Formula, Symmetry, Method, Average volume per atom [Å³ per atom], experiment
NaBeAs, "P6_3/mmc, No. 194", r2SCAN meta-GGA, 19, volume = 18.85 Å³/atom (diffraction)